DFT results

With SevenNet-0 (machine-learned potential), we obtain for zinc selenide ((111)-plane biaxial strain: +2%) a strain energy of 6.344 meV/atom and an average of the two in-plane principal stresses (tension taken as positive) of 2.096 GPa.
Calculations on hexagonal nickel monosilicide in P6$_3$/mmc, no. 194 with GFN1-xTB (tight binding) yield an average volume per atom of 16.5 Å3/atom. Experiment gives NiSi (Pnma) a volume of 12.09 Å³/atom (diffraction).
With SevenNet-0 (machine-learned potential), we obtain for tetragonal MoWO$_6$ in P4/mmm, no. 123 (remark: without LO-TO splitting) a highest optical phonon frequency at Γ of 839 cm^-1.
Calculations on orthorhombic ZnCdF$_4$ in Cmmm, no. 65 (uniaxial strain ε = -3% along [100]) with AM05 yield an average volume per atom of 13.1 Å3/atom.
With GGA-PBE, we obtain for hexagonal Hf$_3$CN$_2$ in P6$_3$22, no. 182 ((0001)-plane biaxial strain: +1.6%) a computed bandgap energy of 0.00 eV.
Calculations on zinc-blende ZnS in F$\bar{4}$3m, no. 216 (uniaxial strain ε = -0.8% along [001]) with Stillinger-Weber (force field) yield an average volume per atom of 19.7 Å3/atom. Experimentally, unstrained ZnS (F-43m) has a volume of 19.09 Å³/atom (diffraction).
Calculations on trigonal FeMn$_2$O$_3$ in P$\bar{3}$m1, no. 164 with RPBE yield a net magnetic moment μ of 0.00 Bohr magnetons per atom.
With LDA, we obtain for a two-dimensional crystal of ReW$_2$S$_5$Se a net magnetic moment μ of 0.04 Bohr magnetons per atom.
With GGA-PBE, we obtain for HfZr3O8 in Pmmm (at 3 GPa) (remark: doubtful) a hole eff. mass (directional harmonic avg.) of 0.708 m_e.
Calculations on AuPdSn2 in P-3m1 with PET-OMat-S (machine-learned potential) yield an enthalpy of formation of -0.36 eV/atom.
Calculations on cubic iron in Fm$\bar{3}$m, no. 225 with GGA-PBEsol (remark: doubtful) yield an average volume per atom of 9.8 Å3/atom. Experiment gives Fe (Im-3m) a volume of 11.84 Å³/atom (diffraction).
With r²SCAN, we obtain for zinc-blende SiGe in F$\bar{4}$3m, no. 216 an energy relative to the ordered I212121 structure of 5.955 meV/atom.
Calculations on Hf4In2CN in P-3m1 with LDA yield an electronic DOS in a window of about ±0.2 eV centered on the Fermi energy of 0.348 states/eV per atom.
Calculations on bcc bismuth (at a pressure of 0.5 GPa) with PW91 yield a computed bandgap energy of 0.00 eV. In the lab, Bi (phase not stated) shows a band gap of 0.8 eV (monolayer, planar honeycomb bonded to SiC(0001), topologically nontrivial gap).
Calculations on Ta2O5 in Cmmm with GW (G0W0 from PBEsol) yield a computed bandgap energy of 3.53 eV. As measured, Ta2O5 (phase not stated) has a band gap of 4.0 eV (n-type).
Calculations on BaCa2PbO in P4/mmm (+1% biaxial strain in the (100) plane, other dimensions held) with GGA-PBE yield a strain energy of 1.418 meV/atom and an average of the two in-plane principal stresses (tension taken as positive) of 0.939 GPa.
With GGA-PBE, we obtain for trigonal Al$_3$P$_2$As in P3m1, no. 156 an electron band mass of 0.33 m_e.
With PET-MAD-S 1.6 (machine-learned potential), we obtain for HgS in P63mc an enthalpy of formation of -0.23 eV/atom. Experiment gives HgS (red, P3121) a formation enthalpy of -13.9 kcal/mol (298 K).
With GGA-PBE, we obtain for HfO2 in P42/nmc (+2% biaxial strain in the (001) plane) (remark: without LO-TO splitting) a highest optical phonon frequency at Γ of 623 cm^-1. In the lab, unstrained HfO2 (monoclinic, P21/c) shows a highest zone-centre phonon of 774 cm⁻¹ (highest Raman-active mode, Raman spectroscopy).
Calculations on rhombohedral Ti$_5$SnN$_8$ in R$\bar{3}$m, no. 166 with LDA yield a computed direct gap E$_g$,dir of 0.779 eV.
Calculations on WNbTe4 in P-6m2 (biaxially strained by -1% in the (0001) plane) with rev-vdW-DF2 yield an average volume per atom of 25.9 Å3/atom.
Calculations on trigonal GaB$_2$As$_2$Sb in P3m1, no. 156 with r²SCAN yield an average volume per atom of 18.2 Å3/atom.
With MS2, we obtain for Ta6AuPd in Pm-3 an electronic DOS in a window of about ±0.2 eV centered on the Fermi energy of 1.192 states/eV per atom.
With GGA-PBEsol, we obtain for hexagonal Zn$_5$La in P6/mmm, no. 191 ((0001)-plane biaxial strain: -1.6%) an average volume per atom of 17.0 Å3/atom. Experiment gives unstrained Zn5La (P6/mmm) a volume of 18.36 Å³/atom (296 K, diffraction).